Calculated properties

Cu3In2AlO6 (space group C2/m) by MACE-MPA-0+D3(BJ) (machine-learned potential) -> atomic volume 12.6 A^3/atom
BaSeS (space group Cc) by GGA-PBE -> B0 32 GPa
YInSSe2 (space group R3m), sheet, 3 layers by PET-OMat-S+D3(BJ) (machine-learned potential) -> cleaving energy 0.37 J m⁻²
ReFe3, (0001) surface slab, approximately 10 Å in thickness, {0001}-oriented with respect to the parent hexagonal axes by r²SCAN (remark: doubtful) -> electronic DOS in a window of about ±0.2 eV centered on the Fermi energy 1.165 states/eV per atom
(1 0 0) Zr3Ga2 surface (space group P4/mbm, No. 127), 10.9 Å thick layer by GGA-PBE -> workfunction 3.68 eV
(11-20) MgCd2Te3 surface (space group P3m1, No. 156), 4.7 Å thick layer by DFT-LDA -> calculated lowest direct band-gap energy E_dir 2.331 eV
TiMoAl6 (space group C2/m), (010) surface, 7.6 Å film by r2SCAN+D3(BJ)-ATM -> calculated energy band gap 0.00 eV
MgMnF4 (space group Cmmm) by HSE -> calculated maximum gap around the Fermi energy 5.093 eV, calculated E_LUMO − E_HOMO 5.093 eV, maximum atom-resolved spin moment 4.658 μB
ordered PdPtGe0.5Si1.5 (space group Pm, No. 6), neutral V_Pd (next to 2 Ge, 4 Pt and 4 Si), 32-atom supercell by r²SCAN -> electronic DOS in a window of about ±0.4 eV centered on the Fermi energy 0.264 states/eV per atom
ordered Sc0.75In0.125Al0.125N (space group Pmmm, No. 47), neutral V_Sc (site 1 of 3), 32-atom supercell by GGA-PBE -> average outward movement of the atoms coordinating the defect site 0.154 Å, largest host-atom relaxation distance 0.196 Å
BiSbSeTe2 (space group R3m, No. 160), 2D slab, number of layers: 2 by PBE+D3(BJ) -> electron effective mass m* 0.08 m_0
rock-salt InN (space group Fm-3m, No. 225) by GGA-PBE -> atomic volume 13.0 A^3/atom [measured: InN (P63mc): volume 15.39 Å³/atom (diffraction)]